According to PBE, rhombohedral HfZrC₂ [R3̄m] (remark: doubtful: it includes the strain energy of another functional's geometry) has an E_f of -0.96 eV atom⁻¹.
At the HSE06@PBE level, 1T-HfSe₂ [P3̄m1] shows a computed VBM–CBM gap of 1.26 eV. When it is measured, the band gap is 1.1 eV.
According to r2SCAN+rVV10, Cd replacing Al in rhombohedral Li₃Al₂ [R3̄m] (biaxial ε_∥ = +1% in (0001) ({111} in cubic indices), 1/14 substitution) (remark: doubtful: it includes the strain energy of another functional's geometry) has a ΔE_sub of -0.09 eV.
At the r2SCAN+D3(BJ) level, monoclinic BiSb₅Se₃Te₆ [Cm] shows a unit-cell edge length a of 21.92 Å, a b-axis length of 4.212 Å and a lattice parameter c of 11.27 Å.
At the SCAN level, a (112̄0) slab of trigonal HgZnSeTe [P3m1] (12.9 Å slab) shows an electron affinity (EA) of 4.65 eV.
At the HSE06@PBE level, the (110) surface of Na4H3F [P4/mmm] (12.0 Å film) shows a computed VBM–CBM gap of 4.34 eV.
According to PW91, a (112̄0) slab of hexagonal CdZn [P6̄m2] (5.8 Å slab) has a density of states within about 0.2 eV of the Fermi energy of 0.452 states/eV per atom.
At the rev-vdW-DF2 level, rhombohedral Ge₂C₃ [R3m] shows an E_f of 0.79 eV atom⁻¹.
According to HSEsol, a 2D slab of monoclinic Sn₂S₃Se [Pm] (2 ML) has a computed VBM–CBM gap of 1.63 eV.
At the PET-OMat-S+D3(BJ) (machine-learned potential) level, monoclinic Mo₂S₂SeTe [Cm] shows a softest optical mode frequency at q = 0 (negative if unstable) of 109.6 cm^-1.
According to PBE+D3(BJ), monoclinic Li₃AlGa₂S₆ [C2] has an E_f of -1.02 eV atom⁻¹.
According to LDA, CuSnO2 [P4mm] has an E_f of -0.92 eV atom⁻¹.